Simulation summary

When gamma-lithium nitridoborate is calculated with LDA (remark: doubtful: it includes the strain energy of another functional's geometry), the formation energy is -1.05 eV atom⁻¹. When Li3BN2 (P42/mnm) is measured, the formation enthalpy is -534.5 kJ/mol (high-temperature oxide melt drop solution calorimetry).
We ran r2SCAN on KZnInH6 [P-6m2, no. 187] and found that its formation energy is 0.16 eV atom⁻¹.
When Sr2ZrHfO6 [P4mm, no. 99] is calculated with PBEsol, the formation energy is -3.59 eV atom⁻¹.
We ran PBE on Ir4CdAlB4 [C2/m] (remark: doubtful: it includes the strain energy of another functional's geometry) and found that its formation energy is -0.25 eV atom⁻¹.
When Ag5CrF8 [R-3m, no. 166] is calculated with PBE+U, the formation energy is -1.72 eV atom⁻¹.
When FeCoB2 [Cc, no. 9] is calculated with PBE, the formation energy is -0.36 eV atom⁻¹.
When B2 CoFe [Pm-3m, no. 221] is calculated with AM05 (remark: doubtful: it includes the strain energy of another functional's geometry), the formation energy is -0.02 eV atom⁻¹.
When In2GaAlO6 [R3, no. 146] is calculated with PBEsol, the formation energy is -2.03 eV atom⁻¹.
When In2GaNAs2 [P3m1, no. 156] is calculated with MACE-MPA-0 (machine-learned potential), the formation energy is -0.04 eV atom⁻¹.
We ran vdW-DF2 on Ga3Al2Sb5 [R3m] and found that its formation energy is -0.25 eV atom⁻¹.
We ran vdW-DF2 on Ti2HfCN2 [P3m1] and found that its formation energy is -1.60 eV atom⁻¹.
We ran r2SCAN+rVV10 on InS (indium monosulfide) [F-43m, no. 216] (remark: doubtful: it includes the strain energy of another functional's geometry) and found that its formation energy is -0.34 eV atom⁻¹. Measurements on InS (Pnnm) find a formation enthalpy of -33.6 kcal/mol (298 K, combustion calorimetry).